DFT results

Ag₃PmTe₃ (R3̄) was studied in r2SCAN+rVV10, where its D_calc equals 7.30 g cm⁻³ and its E_hull (compound itself excluded from the hull) equals 5 meV atom⁻¹.
Pd₃CeSe₄ (Pm3̄n) was studied in r2SCAN+rVV10 (remark: the magnetic order is undecided), where its net magnetic moment μ equals 0.00 μB per atom.
The (0001) surface of Mg3Nb6O11 (P-3m1) was studied in the study of adsorption in HSE06 (starting from r2SCAN's structures), where its energy of hydrogen adsorption with the Heyd–Scuseria–Ernzerhof (HSE06) functional equals -0.84 eV.
Within DFT (r2SCAN), TaTi₃N₄ (Pm3̄m) is found to have a net magnetic moment μ of 0.00 μB per atom.
Within DFT (r2SCAN), W₂CuErO₈ (P2/c) is found to have a V/N of 12.0 Å³/atom.
Within a fit to the RPA's screening (on r2SCAN's bands), Ag₂BaTe₂ (Pnma) is found to have a screening parameter μ of 1.21 Å⁻¹.
A (212)-oriented surface of InNi₂Ti₂ (P4₂/mnm) (without spin polarization) was studied in DFT (r2SCAN), where its specific surface energy equals 1.93 J m⁻².
Within SCAN, Hf₅Si₄ (P4₁2₁2) is found to have a V/N of 17.4 Å³/atom.
Bi2FeO6 (P321) was studied in DFT (r2SCAN), where its V/N equals 13.0 Å³/atom.
Interstitial Be in BaTi5O11 (P21/c) was studied in the study of a defect (r2SCAN, against HSE06's band edges, with one trapped carrier's self-interaction removed), where its E_f(defect) at E_F = (E_V + E_C)/2 for the most favorable chemical potentials equals -2.57 eV and its midgap interstitial formation energy E_form relative to the elemental phase equals -4.76 eV.
Within DFT (r2SCAN), Mo2N (I41/amd) (no spin) is found to have an E_form of -0.32 eV atom⁻¹. As measured, Mo2N (I41/amd) has a formation enthalpy of -81.89 kJ/mol (powder, 298 K, combustion calorimetry).
Fe4Ta2O9 (P-1) was studied in DFT (r2SCAN), where its D_calc equals 7.29 g cm⁻³, its E_hull (compound itself excluded from the hull) equals 90 meV atom⁻¹ and its E_coh equals 6.13 eV atom⁻¹.
MgAs₂O₆ (P3̄1m) (without spin polarization) was studied in r2SCAN+U, where its bulk modulus B equals 152 GPa.
A (401)-oriented surface of N₂SeS₂O₂ (C2/c) was studied in r2SCAN+rVV10, where its specific surface energy equals 0.16 J m⁻².
CuNbO3 (C2/m) was studied in hybrid DFT (HSE06), where its computed band gap equals 2.25 eV. Measurements on CuNbO3 (C2/m) find a band gap of 2.0 eV (approximate value).
CrPb₁₅S₄₈ (Cm) was studied in hybrid DFT (HSE06), where its computed E_g^dir equals 1.16 eV.
Within DFT (r2SCAN), a (001)-oriented surface of scheelite-type yttrium vanadate is found to have an ionization energy of 7.56 eV.
Within r2SCAN+rVV10, Cu₂Ge₃O₈ (C2/m) is found to have a computed E_g^dir of 1.04 eV.
Within r2SCAN+rVV10, Mg2ZnS3 (Cmc21) is found to have a computed band gap of 3.68 eV.
Within DFT (r2SCAN), a C interstitial in B2 NiMn is found to have a binding energy E_b of one inserted C atom of -1.50 eV, a volume occupied by a single inserted C atom of 6.2 Å3 and a net spin moment change of the simulation cell after inserting one carbon atom of -3.38 μB.
Within DFT (r2SCAN), the (11-22) surface of Zn4InGaO7 (P63/mmc) is found to have a specific surface energy of 1.27 J m⁻².
La₅Sr₃Li₄O₁₂ (Pm) was studied in r2SCAN+rVV10, where its D_calc equals 5.71 g cm⁻³, its E_hull (compound itself excluded from the hull) equals 46 meV atom⁻¹, its E_coh equals 5.87 eV atom⁻¹ and its density of states at the Fermi level equals 0.12 per eV per atom.
Within DFT (r2SCAN), TlY₃ (P6₃/mmc) is found to have a mean formation energy of a set of vacancies of 1.23 eV.
Within DFT (r2SCAN), Ga₂GeO₅ (Pnma) is found to have a V/N of 11.9 Å³/atom.
Within hybrid DFT (HSE06), Tb(SeO3)Cl (Pnma) (remark: 4f levels left out) is found to have a computed E_g^dir of 6.23 eV.
Nb₇BaO₉ (P4/mmm) was studied in DFT (r2SCAN), where its net magnetic moment μ equals 0.00 μB per atom.
Within RPBE, the (311) surface of MnIr2 (Cmmm) is found to have a RPBE molecular adsorption energy of O₂ of -1.00 eV.
Within r2SCAN+rVV10, Al₇CuNa₂ (P4mm) is found to have a D_calc of 2.56 g cm⁻³, an E_hull (compound itself excluded from the hull) of 75 meV atom⁻¹, an E_coh of 3.24 eV atom⁻¹ and a density of states at the Fermi level of 0.26 per eV per atom.
CeAgCd (P63/mmc) was studied in DFT (r2SCAN), where its D_calc equals 8.44 g cm⁻³, its E_hull (compound itself excluded from the hull) equals -13 meV atom⁻¹, its E_coh equals 2.95 eV atom⁻¹ and its density of states at the Fermi level equals 0.64 per eV per atom.
KAlTe2 (I4/mcm) was studied in DFT (r2SCAN), where its D_calc equals 4.07 g cm⁻³, its E_hull (compound itself excluded from the hull) equals -68 meV atom⁻¹ and its E_coh equals 3.21 eV atom⁻¹.
Within DFT (r2SCAN), the (021) surface of Sc2Ti3Si4 (Pnma) is found to have a specific surface energy of 1.87 J m⁻².
alpha-PbO2-type germanium oxide was studied in DFT (PBEsol), where its E_form equals -1.71 eV atom⁻¹. When GeO2 (quartz type, P3121) is measured, the formation enthalpy is -131.7 kcal/mol.